{"formula": "Mg2Sc2Pt3", "sg": "R-3m", "xc": "DFT (PBEsol)", "volume [Å³/atom]": 18.2}
{"formula": "Ir3Co4", "sg": "R3m", "xc": "r2SCAN meta-GGA", "remark": "doubtful", "volume [Å³/atom]": 12.6}
{"formula": "Hg4CdSe4Te", "sg": "Imm2", "xc": "PET-MAD-S 1.6+D3(BJ) (machine-learned potential)", "volume [Å³/atom]": 30.2}
{"formula": "Sc2Fe4SiGeC2", "sg": "Amm2", "xc": "DFT (PBEsol)", "volume [Å³/atom]": 12.1}
{"formula": "HfSc5Ru8In2", "sg": "P2/m", "xc": "r2SCAN meta-GGA", "volume [Å³/atom]": 16.4}
{"formula": "Sc5SiS5", "sg": "C2/m", "xc": "MACE-MPA-0 (machine-learned potential)", "volume [Å³/atom]": 19.7}
{"formula": "Pd2Co8Ni", "sg": "C2/m", "xc": "PET-OMat-S (machine-learned potential)", "volume [Å³/atom]": 11.8}
{"formula": "TaBSe", "sg": "R-3m", "xc": "rVV10", "volume [Å³/atom]": 15.4}
{"formula": "MgHg3STe3", "sg": "Amm2", "xc": "r2SCAN meta-GGA", "volume [Å³/atom]": 32.7}
{"formula": "PdFe2CoNi", "sg": "P4mm", "xc": "DFT (PBEsol)", "volume [Å³/atom]": 11.8}
{"formula": "Ti3NbSi2", "sg": "Fmm2", "xc": "DFT (PBEsol)", "volume [Å³/atom]": 15.3}
{"formula": "CaSnZnCdO4", "sg": "Pm", "xc": "r2SCAN meta-GGA", "volume [Å³/atom]": 16.4}
{"formula": "La2GeS5", "sg": "Pbam", "xc": "SevenNet-l3i5 (machine-learned potential)", "volume [Å³/atom]": 21.9, "observed": "La2GeS5 (P21/c): volume = 23.47 Å³/atom (diffraction)"}
{"formula": "La3GaO", "sg": "P4/mmm", "xc": "r2SCAN meta-GGA", "volume [Å³/atom]": 24.4}
{"formula": "Ga3Al2P4Sb", "sg": "Imm2", "xc": "HSE06 hybrid DFT", "volume [Å³/atom]": 22.0}
{"formula": "NdB3O6", "sg": "C2/c", "xc": "DFT (PBEsol)", "volume [Å³/atom]": 10.0, "observed": "volume = 10.36 Å³/atom (diffraction)"}
{"formula": "TiIr5", "sg": "Cmmm", "xc": "PET-OMAD-S (machine-learned potential)", "volume [Å³/atom]": 14.0}
{"formula": "Ir2PdSi2", "sg": "P4/mbm", "xc": "r²SCAN+SOC", "volume [Å³/atom]": 13.7}
{"formula": "NbPtPd4", "sg": "Cmmm", "xc": "HSEsol", "volume [Å³/atom]": 14.8}
{"formula": "Sr2AuZn3", "sg": "Imm2", "xc": "PET-OMat-S (machine-learned potential)", "volume [Å³/atom]": 25.6}
{"formula": "Au2HgO4", "sg": "I41/a", "xc": "r2SCAN meta-GGA", "volume [Å³/atom]": 13.3}
{"formula": "NbRh2Zn", "sg": "I4/mmm", "xc": "r2SCAN meta-GGA", "volume [Å³/atom]": 14.6}
{"formula": "Sr3Ca3As4P2", "sg": "P-62m", "xc": "HSE06 hybrid DFT", "volume [Å³/atom]": 27.9}
{"formula": "ScZrTiNbC4", "sg": "Imma", "xc": "r²SCAN+rVV10", "volume [Å³/atom]": 11.6}
{"formula": "Au2AgInSb", "sg": "P3m1", "xc": "DFT (PBEsol)", "volume [Å³/atom]": 21.9}
{"formula": "Zr3Co2Au", "sg": "P4/mmm", "xc": "DFT (PBEsol)", "volume [Å³/atom]": 16.7}
{"formula": "Sb4S2SeTe3", "sg": "Cm", "xc": "rVV10", "volume [Å³/atom]": 30.1}
{"formula": "SrMgIrO6", "sg": "P312", "xc": "DFT (PBEsol)", "volume [Å³/atom]": 13.7}
{"formula": "Co2Ni4CuPt3", "sg": "C2", "xc": "DFT (PBEsol)", "volume [Å³/atom]": 12.0}
{"formula": "CuAlSe2", "sg": "C2", "xc": "r²SCAN+D3(BJ)", "volume [Å³/atom]": 21.1, "observed": "CuAlSe2 (I-42d): volume = 21.54 Å³/atom (diffraction)"}
{"formula": "Ag2V3S6Te", "sg": "P-62m", "xc": "DFT (PBEsol)", "volume [Å³/atom]": 16.9, "observed": "volume = 17.74 Å³/atom (293 K, diffraction)"}
{"formula": "InGa2B2Sb5", "sg": "R3m", "xc": "r2SCAN meta-GGA", "volume [Å³/atom]": 25.6}